DFT results

Formula  Symmetry  Case  Theory  Remark  Result  experiment
cubic perovskite SrNbO3  Pm-3m  biaxial ε_∥ = -1.5%, (110) plane  DFT-PBE  -  mean atomic volume 13.2 Å³ per atom  unstrained SrNbO3 (Pnma): volume = 13.07 Å³/atom (diffraction)
WMo  Cmme  -1.6% biaxial strain in the (001) plane  DFT-PBEsol  -  lattice parameter a 3.089 Å; b lattice parameter 4.374 Å; cell parameter along the c axis 9.023 Å; density ρ 15.24 g cm⁻³; average nearest-neighbor distance 2.677 Å; minimum first-shell coordination distance d_min of W 2.677 Å  -
Cd4ZnTe5  Cm  biaxial ε_∥ = -1%, (001) plane  DFT-PBEsol  -  mean atomic volume 32.3 Å³ per atom  -
In6Se7  P21/m  -  DFT-PBEsol  -  lattice parameter a 9.384 Å; b lattice parameter 4.060 Å; cell parameter along the c axis 17.46 Å; density ρ 6.307 g cm⁻³; average nearest-neighbor distance 2.716 Å; interaxial angle β in the conventional cell 100.6 degrees  a = 9.433 Å (on the paper's own axes)
Ba3ZrTi2O9  Pmm2  -  rigid-ion Morse (force field)  doubtful  mean atomic volume 13.5 Å³ per atom  -
Zn2Hg2S2TeSe  Pm  biaxial ε_∥ = -1%, (001) plane  DFT-PBE  -  energy difference ΔE with respect to the unstrained lattice 1.451 meV per atom; direction-averaged in-plane stress σ_ip (positive for tension) -0.826 GPa  -
Ga4PAs3  Amm2  +1.5% biaxial strain in the (001) plane  r2SCAN+rVV10  -  electron effective mass m* 0.07 mₑ  GaP0.25As0.75 (alloy, F-43m): electron mass = 0.15 m_e (5.7e+18 carriers per cm³, 300 K, n-type, reflectivity and Faraday rotation)
Sn3Sb2  Pn-3m  biaxial ε_∥ = -1%, (001) plane  DFT-PBEsol  -  density ρ 5.681 g cm⁻³; average nearest-neighbor distance 3.054 Å; minimum first-shell coordination distance d_min of Sb 3.054 Å; distance from Sb to its farthest first-shell neighbor 3.054 Å; out-of-plane strain normal to (001) 1.752 %  -
YAlBN3  P3m1  -  DFT-PBEsol  -  computed band gap 1.59 eV  -
HfTiO4  Pmmm  +6.75% shear strain between [100] and [010]  DFT-PBE  -  direction-averaged hole mass m_h (harmonic mean) 2.586 mₑ; energy difference ΔE with respect to the unstrained lattice 17.88 meV per atom; shear stress component 7.212 GPa  -
rock-salt LuSe  Fm-3m  -  DFT-PBE  without LO-TO splitting  maximum zone-center phonon frequency (no LO-TO splitting) 178 1/cm  -
CoNi4Si10  R-3m  -0.75% uniaxial strain along [0001]  DFT-PBE  -  lattice parameter a 3.841 Å; cell parameter along the c axis 46.56 Å; density ρ 4.812 g cm⁻³; average nearest-neighbor distance 2.323 Å; minimum first-shell coordination distance d_min of Ni 2.325 Å; distance from Ni to its farthest first-shell neighbor 2.383 Å  -
BaSrZr2O6  P4/mmm  under 6 GPa pressure  DFT (LDA)  -  electron effective mass m* 0.46 mₑ  -
Sn2SSe  P4/mmm  -  PET-OMat-S (machine-learned potential)  -  mean atomic volume 26.4 Å³ per atom  -
MoCoSi4  R-3m  -  vdW-DF-cx  -  density of states N(E) averaged over approximately E_F ± 0.2 eV 0.415 states/eV per atom  -
HgSiN2  P3m1  -2.4% biaxial strain in the (11-20) plane  DFT-PBE  -  computed band gap 0.00 eV  -
Ta3SbO10  P4mm  -  DFT-PBEsol  -  formation enthalpy -2.30 eV per atom  -
Mg3SSeTe  P3m1  +0.5% axial strain in the [11-20] direction  HSE06@PBE  -  computed direct gap E_g,dir 2.153 eV  -
Zn2SeTe  P3m1  -  Stillinger-Weber (force field)  -  Voigt–Reuss–Hill shear modulus 32.70 GPa; Hill Young's modulus E_H 86.09 GPa; C11 132.2 GPa; C12 63.22 GPa; C13 49.12 GPa; C33 118.7 GPa  -
Pb5Se4Te  C2/m  under 0.5 GPa pressure  DFT-r2SCAN  -  lattice parameter a 14.60 Å; b lattice parameter 4.404 Å; cell parameter along the c axis 10.79 Å; density ρ 8.136 g cm⁻³; average nearest-neighbor distance 3.079 Å; avg. NN distance at the Pb site (6 neighbors) 3.116 Å  -
Mg2CdZnSe4  P4mm  -  RPBE  -  lowest q = 0 optical phonon frequency ν_opt (minus sign if imaginary) -72.02 1/cm  -
InSbSeTe2  -  two-dimensional (2D) nanosheet, using the BiSbSeTe2 cell parameters  DFT-PBE  -  computed direct gap E_g,dir 0.934 eV  -
TaNbP2  P-6m2  -  DFT-r2SCAN  doubtful  average v_F 3.387 10⁵ m/s  -
BiSbTe3  -  sheet, +3.2% biaxial strain in its plane  HSE06@PBE  -  computed band gap 0.89 eV  -